DFT results

crystal & space group & case & method & remark & result & observed \\
\hline
GeBiSbTe4 & - & sheet & HSE06 & doubtful: the step to a band edge, which was taken from another method's bands, may not hold here & ionization potential 5.34 eV & - \\
cubic lanthanum scandium aluminum oxide (LaScAl$_2$O$_6$) & Fm$\bar{3}$m & - & WC & - & theoretical minimum direct band gap 1.796 eV & - \\
monoclinic ordered ZrSi$_{0.75}$Ge$_{0.25}$ & P2/m & - & PET-MAD-S 1.6 (machine-learned potential) & without LO-TO splitting & highest Γ-point phonon frequency 342 cm⁻¹ & - \\
orthorhombic sodium lanthanum zirconium oxide (NaLaZr$_2$O$_6$) & Pmma & - & r2SCAN & - & lattice parameter a 5.767 Å; unit-cell parameter b 8.154 Å; c-axis lattice parameter 5.731 Å; crystallographic density D$_x$ 5.427 g/cc; ⟨d$_{NN}$⟩ 2.138 Å; minimum first-shell distance around O 2.024 Å & - \\
monoclinic gold aluminum oxide (AuAlO$_3$) & C2/c & - & HSE06@PBE & - & theoretical band gap E$_g$ 2.96 eV & - \\
Sn5ZnO6 & Cm & - & MACE-MPA-0 (machine-learned potential) & without LO-TO splitting & highest Γ-point phonon frequency 473 cm⁻¹ & - \\
monoclinic Nb-W compound NbW$_6$ & C2/m & +3% biaxial strain parallel to (001) & PBEsol & - & density of states within about 0.2 eV of the Fermi energy 0.387 states/eV per atom & - \\
trigonal AlGaBN$_3$ & P3m1 & - & PET-OMat-S (machine-learned potential) & - & V/N 9.5 Å³ per atom & - \\
monoclinic ordered Rb$_{0.5}$K$_{0.5}$H$_2$N & Pm & -0.75% axial strain in the [100] direction & PBEsol & - & electron effective mass m* 0.40 m_e & - \\
monoclinic Ga$_6$P$_4$SbAs & Cm & constrained to the In$_6$P$_4$SbAs lattice & PBEsol & without LO-TO splitting & highest Γ-point phonon frequency 273 cm⁻¹ & - \\
tetragonal Na$_2$Cs$_2$OBr$_2$ & I4/mmm & - & LDA & doubtful: it includes the strain energy of another functional's geometry & formation energy per atom -1.52 eV atom⁻¹ & - \\
orthorhombic CoAg$_2$Ge$_2$O$_6$ & Fdd2 & - & PBE+U & - & max. atomic spin moment m$_s$ 2.680 μB & - \\
WMo3O12 & - & sheet, +2% uniaxial strain in its plane, at right angles to a shortest lattice vector & r2SCAN & doubtful & ionization potential 8.32 eV & - \\
tetragonal sodium scandium bismuth antimonide (Na$_2$ScBiSb) & P4/nmm & - & WC & - & density of states within about 0.2 eV of the Fermi energy 0.815 states/eV per atom & - \\
monoclinic Ge$_2$SiN$_4$ & Cc & +2.4% biaxial strain parallel to (001) & PBE+D3(BJ) & - & theoretical band gap E$_g$ 2.13 eV & - \\
hexagonal Ti$_2$MoC$_2$Si & P$\bar{6}$m2 & - & PET-OMat-S (machine-learned potential) & - & minimum optical phonon frequency ω$_{min}$ at the Γ point (imaginary modes negative) 76.66 cm⁻¹ & - \\
cubic niobium(III) nitride & Fm$\bar{3}$m & - & PW91 & - & density of states within about 0.2 eV of the Fermi energy 0.529 states/eV per atom; mean carrier speed at the Fermi energy 7.908 10⁵ m/s & - \\
orthorhombic ordered In$_{0.5}$Al$_{0.5}$P$_{0.5}$As$_{0.5}$ & Pmm2 & -0.5% axial strain in the [001] direction & PBE & - & theoretical minimum direct band gap 1.112 eV & - \\
tetragonal silicon(IV) oxide & I$\bar{4}$ & -1.5% biaxial strain parallel to (110) & HSE06@PBE & - & theoretical band gap E$_g$ 7.54 eV & unstrained SiO2 (phase not stated): band gap = 8.8 eV (approximate value) \\
monoclinic HfGeSi$_2$O$_8$ & P2/m & - & WC & - & harmonic average of the effective mass of holes over crystal directions 1.554 m_e & - \\
Ba2ZnWO6 & Fm-3m & +2.4% uniaxial strain along [110] & PBEsol & - & strain energy per atom 3.634 meV atom⁻¹; σ (uniaxial, tension positive) 3.747 GPa & - \\
tetragonal Hf$_2$CS$_2$ & I4/mmm & - & r2SCAN & doubtful & density of states within about 0.2 eV of the Fermi energy 0.059 states/eV per atom & - \\
Mg2SSe & P-4m2 & - & AM05 & - & theoretical minimum direct band gap 2.780 eV & - \\
CdZn2SeTe2 & Cm & - & MACE-MPA-0 (machine-learned potential) & - & minimum optical phonon frequency ω$_{min}$ at the Γ point (imaginary modes negative) 45.15 cm⁻¹ & - \\
Heusler YCu2In & Fm-3m & - & PBE & - & density of states within about 0.2 eV of the Fermi energy 0.356 states/eV per atom; mean carrier speed at the Fermi energy 6.749 10⁵ m/s; Drude plasma energy ħω_p averaged over directions 4.856 eV; ρ$_{0λ}$ averaged over transport directions 14.49 10⁻¹⁶ Ω m² & - \\
B2 NiAl & Pm-3m & - & LDA & - & density of states within about 0.2 eV of the Fermi energy 0.394 states/eV per atom; mean carrier speed at the Fermi energy 7.612 10⁵ m/s; shear modulus (VRH average) 83.23 GPa; VRH-averaged elastic modulus E 216.4 GPa; C$_{11}$ 234.1 GPa; C$_{12}$ 153.2 GPa & shear modulus = 71.5 GPa (B2, 298 K), Young's modulus = 190 GPa, C11 = 212 GPa, C12 = 135.4 GPa (single crystal) \\
Sc2TaNbN4 & P3m1 & P3m1 order with 20% unlike pairs & PET-OMAD-S (machine-learned potential) & - & V/N 10.7 Å³ per atom & - \\
trigonal Ge$_2$C & P3m1 & - & PBE & - & density of states within about 0.2 eV of the Fermi energy 0.221 states/eV per atom & - \\
SnSSe & P3m1 & +0.8% biaxial strain in the (0001) plane & PBE+D3(BJ) & - & harmonic average of the effective mass of holes over crystal directions 0.670 m_e; strain energy per atom 1.148 meV atom⁻¹; half-trace of the in-plane stress tensor (compression negative) 1.042 GPa & - \\
monoclinic Ag-Cu-Al compound AgCuAl$_3$ & Cm & - & r2SCAN & - & V/N 15.2 Å³ per atom & - \\
wurtzite gallium monophosphide & - & -0.75% biaxial strain parallel to (0001) & PBE & - & V/N 20.6 Å³ per atom & unstrained GaP (F-43m): volume = 20.24 Å³/atom (diffraction) \\
cubic indium monoarsenide & Fm$\bar{3}$m & constrained to the InSb lattice & RPBE & - & density of states within about 0.2 eV of the Fermi energy 0.834 states/eV per atom; mean carrier speed at the Fermi energy 6.716 10⁵ m/s & - \\